First-principles data

Crystal  Space group  System  measured  Functional  Remark  Result
trigonal AlGaScN₃  P3m1  -  -  PBEsol  -  formation energy per atom -1.18 eV/atom
rock-salt CaS  Fm-3m  -0.8% biaxial strain in the (111) plane  unstrained CaS (Fm-3m): band gap = 4.43 eV  GLLB-SC  -  calculated bandgap 4.46 eV
yuanjiangite (SnAu)  -  -  volume = 22.35 Å³/atom (diffraction)  PBE  -  volume 24.1 Å³/atom
w-BN  P63mc  -  BN (hexagonal, AA' stacking, P63/mmc): highest zone-centre phonon = 1366 cm⁻¹ (Raman spectroscopy)  PBEsol  without LO-TO splitting  maximum zone-center phonon frequency (no LO-TO splitting) 1117 cm^-1
tetragonal Rh₂SrP₂  I4/mmm  -  -  r2SCAN  -  density of states within about 0.2 eV of the Fermi energy 0.566 states/eV per atom
cubic Al₂PdLi  Fm-3m  -  a = 6.046 Å (diffraction)  PBEsol  -  density 5.024 g/cc; mean NN distance 2.619 Å; length of lattice vector a 6.048 Å; mean distance d_avg of the 8 nearest atoms from the Pd site 2.619 Å
NaH  Fm-3m  -  volume = 14.53 Å³/atom (diffraction)  LDA  -  volume 12.9 Å³/atom
L12 Ga₃Sc  -  -  a = 4.092 Å (cubic AuCu3-type, powder X-ray diffraction)  PBEsol  -  density 6.344 g/cc; mean NN distance 2.865 Å; length of lattice vector a 4.052 Å; mean distance d_avg of the 12 nearest atoms from the Ga site 2.865 Å
TaSbS2  P-6m2  -  -  PBE  -  formation energy per atom -0.75 eV/atom
CsCl-type MoTa  -  -  -  PBEsol  without LO-TO splitting  maximum zone-center phonon frequency (no LO-TO splitting) 229 cm^-1
BeZnS2  P-4m2  -  -  PBE  -  lowest optical phonon frequency at Γ (imaginary shown as negative) 144.0 cm^-1
3C-SiC  F-43m  (001)-plane biaxial strain: +0.5%  unstrained SiC (3C, F-43m): band gap = 2.36 eV (300 K)  HSEsol  -  calculated bandgap 2.10 eV